With DFT-PBEsol, we obtain for LiH3N3C3Se3Cl in R3m a formation energy from the elements of -0.1 eV/atom.
With DFT-r2SCAN, we obtain for PdAuAg2Sn6 in P2, monoclinic a formation energy from the elements of 0.0 eV/atom.
Calculations on Pt2Ni3 in Immm with PET-OMat-S (machine-learned potential) yield a formation energy from the elements of -0.1 eV/atom.
With DFT-r2SCAN, we obtain for Sr2ScAuO6 in Fm-3m, cubic a formation energy from the elements of -2.3 eV/atom.
With DFT-HSE06, we obtain for Ni4Cu5Sn3 in P3m1 a formation energy from the elements of -0.1 eV/atom.
Calculations on Sc3Hf2ZrIr6 in Cmmm, orthorhombic with MACE-MPA-0 (machine-learned potential) (remark: doubtful: it relaxed to a cell whose proportions differ from the given one's by over 8%) yield a formation energy from the elements of -1.0 eV/atom.
Calculations on ZrMo2Si3C6 in P3m1, trigonal with OFR2 (remark: doubtful: it includes the strain energy of another functional's geometry) yield a formation energy from the elements of 0.0 eV/atom.
With vdW-DF-C09, we obtain for Y4PAsSb2 in P2/m, monoclinic (remark: doubtful: it includes the strain energy of another functional's geometry) a formation energy from the elements of -1.4 eV/atom.
Calculations on Cd2Sn2PSb3 in C2, monoclinic with DFT-PBEsol yield a formation energy from the elements of 0.0 eV/atom.
With HSE06+D3(BJ), we obtain for Mo3S4Te2 in P3m1, trigonal a formation energy from the elements of -0.7 eV/atom.
With DFT-PBEsol, we obtain for VCu3 in P6_3/mmc, hexagonal (remark: not the ground state) a formation energy from the elements of 0.2 eV/atom.
Calculations on Sc5AgS8 in F-43m with SCAN+rVV10 (remark: doubtful: it includes the strain energy of another functional's geometry) yield a formation energy from the elements of -2.0 eV/atom.
With DFT-PBEsol, we obtain for Cs2RuCl5Br in I4mm a formation energy from the elements of -1.3 eV/atom.
With DFT-PBEsol, we obtain for La4Ga3Sn in Pmm2, orthorhombic a formation energy from the elements of -0.7 eV/atom.
With DFT-r2SCAN, we obtain for Co5PdGe3 in Amm2, orthorhombic (remark: doubtful) a formation energy from the elements of 0.0 eV/atom.
With SevenNet-0 (machine-learned potential), we obtain for Y6Al2CN in P4/mmm, tetragonal a formation energy from the elements of -0.7 eV/atom.
With OFR2, we obtain for Ni2In5 in C2/m, monoclinic (remark: doubtful: it includes the strain energy of another functional's geometry) a formation energy from the elements of 0.1 eV/atom.
Calculations on AgPdSn in F-43m with WC yield a formation energy from the elements of -0.2 eV/atom.
Calculations on CaZrPb2O6 in P4mm with DFT-r2SCAN yield a formation energy from the elements of -2.3 eV/atom.
Calculations on Li2InICl2 in I-42m, tetragonal with DFT-HSE06 yield a formation energy from the elements of -1.4 eV/atom.
With SevenNet-0 (machine-learned potential), we obtain for La4PS7 in P-4m2, tetragonal a formation energy from the elements of -1.7 eV/atom.
With r2SCAN+rVV10, we obtain for Zr2FeGaC in P4/mmm, tetragonal (remark: not the ground state) a formation energy from the elements of -0.5 eV/atom.
Calculations on Ca4NiPd3Zn2 in C2 with DFT-HSE06 yield a formation energy from the elements of -0.6 eV/atom.
Calculations on CaYPd2As2 in P-3m1, trigonal with DFT-r2SCAN yield a formation energy from the elements of -1.2 eV/atom.
Calculations on SrLiAs in P6_3/mmc, hexagonal with r2SCAN+rVV10 (remark: doubtful: it includes the strain energy of another functional's geometry) yield a formation energy from the elements of -1.2 eV/atom.
Calculations on K3AlF6 (potassium hexafluoroaluminate) in I4/mmm, tetragonal with PET-MAD-S 1.6 (machine-learned potential) yield a formation energy from the elements of -3.4 eV/atom. Experimentally, K3AlF6 (I41/a) has a formation enthalpy of -3358.1 kJ/mol, or -3.4804 eV/atom.
Calculations on TiPt3SiGe in P-6m2, hexagonal with mBEEF (remark: doubtful: it includes the strain energy of another functional's geometry) yield a formation energy from the elements of -0.4 eV/atom.
With DFT-HSE06, we obtain for CaMgTi4O10 in Amm2, orthorhombic a formation energy from the elements of -3.1 eV/atom.
Calculations on HgInGa4Se8 in P-42m with BEEF-vdW yield a formation energy from the elements of -0.5 eV/atom.
With DFT-PBEsol, we obtain for GaAlSb2 in P-4m2 (P-4m2 order with 22% unlike pairs) a formation energy from the elements of -0.1 eV/atom.
Calculations on CsCl-type scandium phosphide with PET-OMat-S (machine-learned potential) yield a formation energy from the elements of -0.9 eV/atom. When ScP (Fm-3m) is measured, the formation enthalpy is -343 kJ/mol (298 K, Knudsen effusion at 1767-2209 K).
Calculations on PbMg5Se4Te2 in P3m1, trigonal with DFT-HSE06 yield a formation energy from the elements of -1.1 eV/atom.